We ran r²SCAN on the (331) surface plane of Sc2Ir6B in Fm-3m and found that its work function Φ is 4.53 eV.
When the (121) surface plane of VAu4 in I4/m is calculated with r²SCAN, the work function Φ is 4.82 eV.
When the (110) surface plane of NdB6 (neodymium hexaboride) in Pm-3m is calculated with r²SCAN, the work function Φ is 3.72 eV. In experiments on it, the work function is 3.16 eV (single crystal, (110) face, 295 K, photoemission).
We ran r²SCAN on the (11-22) surface plane of TaGeH in P-6m2 and found that its work function Φ is 4.47 eV.
When the (210) surface plane of HfNiSi in Pnma (spin-unpolarized) is calculated with r²SCAN, the work function Φ is 4.36 eV.
We ran r²SCAN on the (001) surface plane of Mn2Pd9Sb in P4/mmm and found that its work function Φ is 4.43 eV.
We ran r²SCAN on the (021) surface of La3ZnSi3 in Cmcm and found that its work function Φ is 2.55 eV.
When the (221) surface plane of USi3 (uranium trisilicide) in Pm-3m is calculated with r²SCAN, the work function Φ is 3.82 eV.